At the MACE-MPA-0+D3(BJ) (machine-learned potential) level, HSbS2 (C2/m) ((010) in-plane biaxial strain of +2.4%) (remark: without LO-TO splitting) shows a top zone-centre optical mode of 2431 1/cm.

At the r2SCAN meta-GGA level, CaNb2O6 (C2/m) ((001) in-plane biaxial strain of +1%) (remark: without LO-TO splitting) shows a top zone-centre optical mode of 862 1/cm. Experimentally, unstrained CaNb2O6 (Pbcn) has a highest zone-centre phonon of 904 cm⁻¹ (powder, FT-Raman at room temperature).

At the HSE06 hybrid DFT level, YNiHgGe2 (I-4m2) (same cell size and shape as YNiHgSi2) (remark: without LO-TO splitting) shows a top zone-centre optical mode of 328 1/cm.

According to r2SCAN meta-GGA, Na3LuBr6 (R3) (remark: without LO-TO splitting) has a top zone-centre optical mode of 173 1/cm.

At the MEAM (force field) level, MoPt (Pmma) ((010) in-plane biaxial strain of -2.4%) (remark: without LO-TO splitting) shows a top zone-centre optical mode of 395 1/cm.

At the DFT (PBEsol) level, ordered Rb0.5Li0.5Br (Immm) (-1.5% [100] uniaxial strain) (remark: without LO-TO splitting) shows a top zone-centre optical mode of 376 1/cm.

According to PET-OMat-S (machine-learned potential), SrCaO2 (P4/mmm) (remark: without LO-TO splitting) has a top zone-centre optical mode of 368 1/cm.

According to DFT (PBEsol), LaTlS2 (R-3m) (remark: without LO-TO splitting) has a top zone-centre optical mode of 238 1/cm.

According to r2SCAN meta-GGA, HfNb4 (R-3m) (on the lattice of TiNb4) (remark: without LO-TO splitting) has a top zone-centre optical mode of 195 1/cm.

At the PET-OMAD-S (machine-learned potential) level, NaLiV2S4 (P-3m1) (remark: without LO-TO splitting) shows a top zone-centre optical mode of 451 1/cm.

At the vdW-DF level, Rh2In2Sn (P-3m1) (remark: without LO-TO splitting) shows a top zone-centre optical mode of 176 1/cm.

According to DFT (PBEsol), Rb2AuH5 (I4mm) ((001) in-plane biaxial strain of +1.2%) (remark: without LO-TO splitting) has a top zone-centre optical mode of 2032 1/cm.

According to r2SCAN meta-GGA, ordered Sr0.5Ca0.5F (R-3m) (remark: without LO-TO splitting) has a top zone-centre optical mode of 318 1/cm.

At the HSEsol level, RuPt (P4/mmm) (remark: without LO-TO splitting) shows a top zone-centre optical mode of 217 1/cm.

At the PET-MAD-S 1.6 (machine-learned potential) level, PbZn3TeSe3 (Pm) (remark: without LO-TO splitting) shows a top zone-centre optical mode of 220 1/cm.

According to HSE06 hybrid DFT, BaTi2N3 (Immm) (remark: without LO-TO splitting) has a top zone-centre optical mode of 573 1/cm.

At the MACE-MPA-0 (machine-learned potential) level, BaTi2O5 (C2) (remark: without LO-TO splitting) shows a top zone-centre optical mode of 859 1/cm. Experimentally, BaTi2O5 (C2) has a highest zone-centre phonon of 881.5 cm⁻¹ (confocal Raman).

At the HSE06 hybrid DFT level, TaNbCo6Al4 (I4/mmm) ((001) in-plane biaxial strain of -2.25%) (remark: without LO-TO splitting) shows a top zone-centre optical mode of 446 1/cm.

At the DFT (PBEsol) level, KSeO2F (P21/m) (remark: without LO-TO splitting) shows a top zone-centre optical mode of 880 1/cm.

According to DFT (PBEsol), SnZn4Se5 (Imm2) ((001) in-plane biaxial strain of -0.5%) (remark: without LO-TO splitting) has a top zone-centre optical mode of 226 1/cm.

According to PET-MAD-S 1.6 (machine-learned potential), In3NAs2 (P3m1) (remark: without LO-TO splitting) has a top zone-centre optical mode of 509 1/cm.

At the SevenNet-0 (machine-learned potential) level, Co6Zn3Si2Ge (Cmmm) (remark: without LO-TO splitting) shows a top zone-centre optical mode of 355 1/cm.

According to PET-OMat-S (machine-learned potential), PbCdSn2Te4 (P2/m) (-1.6% [001] uniaxial strain) (remark: without LO-TO splitting) has a top zone-centre optical mode of 110 1/cm.

At the MACE-MPA-0 (machine-learned potential) level, ordered Hg0.75Zn0.25Se (R3m) ((11-20) in-plane biaxial strain of -1%) (remark: without LO-TO splitting) shows a top zone-centre optical mode of 199 1/cm.

According to HSE06 hybrid DFT, Hf3Fe2Ni (P4/mmm) (+1% [100] uniaxial strain) (remark: without LO-TO splitting) has a top zone-centre optical mode of 248 1/cm.

At the r2SCAN+D3(BJ)-ATM level, SrP2O6 (C2/m) (remark: without LO-TO splitting) shows a top zone-centre optical mode of 1030 1/cm.

According to DFT (PBEsol), Sr2V2O7 (C2/m) (remark: without LO-TO splitting) has a top zone-centre optical mode of 909 1/cm.

According to PET-OMat-S (machine-learned potential), ZnY3N (Pmmm) (on the lattice of MgY3N) (remark: without LO-TO splitting) has a top zone-centre optical mode of 346 1/cm.

According to DFT (PBEsol), Sb2Ti4O11 (C2/m) (remark: without LO-TO splitting) has a top zone-centre optical mode of 907 1/cm.

According to r2SCAN meta-GGA, CaY2SnO6 (R3) (remark: without LO-TO splitting) has a top zone-centre optical mode of 602 1/cm.

At the bond-order (force field) level, ZB GaAs (applied [001]–[110] shear of +2.25%) (remark: without LO-TO splitting) shows a top zone-centre optical mode of 306 1/cm. In the lab, unstrained GaAs (F-43m) shows a highest zone-centre phonon of 267.5 cm⁻¹ (zone-centre TO phonon).

At the SevenNet-l3i5+D3(BJ) (machine-learned potential) level, PtN2O2 (R-3m) (at 1 GPa) (remark: without LO-TO splitting) shows a top zone-centre optical mode of 2436 1/cm.